DFT results

| formula | symmetry | system | theory | remark | result | observed |
|---|---|---|---|---|---|---|
| Zn10SeSTe8 | C222, #21 | - | PBEsol | - | hole effective mass mh* harmonically averaged over directions 0.197 m₀ | - |
| AgSrTeBr | P4/nmm, #129 | - | r2SCAN | - | hole effective mass mh* harmonically averaged over directions 0.655 m₀ | - |
| Pb2ZnMg3S4Se2 | P1, #1 | +1.5% (001) biaxial strain | PBEsol | - | hole effective mass mh* harmonically averaged over directions 1.156 m₀; E_strain 1.586 meV per atom; avg. in-plane stress (+ = tension) 0.703 GPa | - |
| CrNa3Br6 | P-31c, #163 | - | PBEsol | - | hole effective mass mh* harmonically averaged over directions 6.266 m₀; Hill shear modulus 6.46 GPa; E_Hill 17.22 GPa; C11 26.14 GPa; C12 15.53 GPa; C13 11.59 GPa | - |
| WSn3N6 | Cmc2_1, #36 | - | PBEsol | doubtful | hole effective mass mh* harmonically averaged over directions 0.860 m₀ | - |
| Cd2GeO4 | I4/mmm | - | LAK | doubtful | hole effective mass mh* harmonically averaged over directions 1.663 m₀ | - |
| Al3InP2SbAs | Cm, #8 | -1% (100) biaxial strain | optPBE-vdW | - | hole effective mass mh* harmonically averaged over directions 0.242 m₀ | - |
| Zn2CdMg2Se5 | I-4m2, #119 | - | r2SCAN | - | hole effective mass mh* harmonically averaged over directions 0.447 m₀ | - |
| Co2P2O7 | P21/c | - | PBEsol | doubtful: the gap is so narrow that the bands may be inverted | hole effective mass mh* harmonically averaged over directions 8.405 m₀ | - |
| C6H14As4O4Te2 | P-1 | - | rVV10 | - | hole effective mass mh* harmonically averaged over directions 1.473 m₀; Hill shear modulus 2.97 GPa; E_Hill 7.95 GPa; polycrystalline Poisson's ratio ν (Hill average) 0.340 | - |
| Ca2ZnO3 | Immm | - | r²SCAN+D3(BJ) | doubtful | hole effective mass mh* harmonically averaged over directions 1.376 m₀ | - |
| C6H5FN2S2 | P2_1/c, #14 | - | r2SCAN | doubtful | hole effective mass mh* harmonically averaged over directions 6.803 m₀ | - |
| 3R-WS2 | R3m | - | TASK | - | hole effective mass mh* harmonically averaged over directions 0.686 m₀ | WS2 (single layer, P63/mmc): hole mass = 0.4 m_e (monolayer, film, 110 K, ARPES) |
| TaLaMg2O6 | R-3, #148 | +2% [11-20] uniaxial strain | AM05 | doubtful | hole effective mass mh* harmonically averaged over directions 2.512 m₀ | - |
| TaAl2NaO6 | R-3, #148 | - | SCAN | doubtful | hole effective mass mh* harmonically averaged over directions 2.421 m₀ | - |
| ordered GaSe0.5S0.5 | R3m, #160 | (0001) biaxial strain, ε∥ = +2%, ε⊥ = 0 | r²SCAN+D4 | - | hole effective mass mh* harmonically averaged over directions 0.430 m₀; E_strain 7.507 meV per atom; avg. in-plane stress (+ = tension) 2.621 GPa | - |
| ZrAg2Se3 | Cmc2_1, #36 | - | PBEsol | - | hole effective mass mh* harmonically averaged over directions 0.479 m₀ | - |
| HgZn2CdS4 | I-4, #82 | - | r2SCAN | - | hole effective mass mh* harmonically averaged over directions 0.402 m₀ | - |
| Hg3BeTe3S | R3m, #160 | - | LDA | doubtful: the gap is so narrow that the bands may be inverted | hole effective mass mh* harmonically averaged over directions 0.114 m₀ | - |
| C6H16O14 | P-1, #2 | pressure: 2 GPa | rVV10 | - | hole effective mass mh* harmonically averaged over directions 1.913 m₀ | - |
| wurtzite-derived beryllium silicon nitride | - | +0.75% (001) biaxial strain | r2SCAN | - | hole effective mass mh* harmonically averaged over directions 0.742 m₀; E_strain 1.579 meV per atom; avg. in-plane stress (+ = tension) 4.390 GPa | - |
| HgMg4S2Te3 | Cm, #8 | in the unit cell of Cd4HgS2Te3 | r2SCAN | - | hole effective mass mh* harmonically averaged over directions 0.646 m₀ | - |
| R-phase bismuth ferrite | - | - | PBEsol | - | hole effective mass mh* harmonically averaged over directions 2.933 m₀; maximum atom-resolved spin moment 3.521 μ_B | ordered moment = 3.8 μB (for Fe, approximate) |
| TiCs2ClBr5 | I4mm, #107 | - | LAK | doubtful | hole effective mass mh* harmonically averaged over directions 1.331 m₀ | - |
| CdBAsO5 | P3_121, #152 | - | vdW-DF-C09 | doubtful | hole effective mass mh* harmonically averaged over directions 1.536 m₀ | - |
| laughing gas | Pnma, #62 | pressure: 2 GPa | GLLB-SC | - | hole effective mass mh* harmonically averaged over directions 4.580 m₀ | - |
| cesium manganese bromide | P6_3/mmc, #194 | +2% (0001) biaxial strain | HISS | not the ground state | hole effective mass mh* harmonically averaged over directions 1.035 m₀; maximum atom-resolved spin moment 4.658 μ_B | unstrained CsMnBr3 (P63/mmc): ordered moment = 3.3 μB (for Mn, extrapolated to 0 K, by neutron scattering) |
| Ga4AlAsN6 | R3 | - | PBEsol | - | hole effective mass mh* harmonically averaged over directions 1.338 m₀ | - |
| C10H12N2O4 | P-1, #2 | - | r²SCAN+D4 | - | hole effective mass mh* harmonically averaged over directions 1.892 m₀ | - |
| Al2ScInN4 | P3m1, #156 | - | mBJ | - | hole effective mass mh* harmonically averaged over directions 0.761 m₀ | - |
| ordered Ga0.4Al0.6N | Imm2, #44 | applied [001]–[100] shear of +2.25% | mBJ | doubtful | hole effective mass mh* harmonically averaged over directions 0.717 m₀ | - |
| GeBiTe3 | P-31m, #162 | - | mTASK | - | hole effective mass mh* harmonically averaged over directions 0.457 m₀ | - |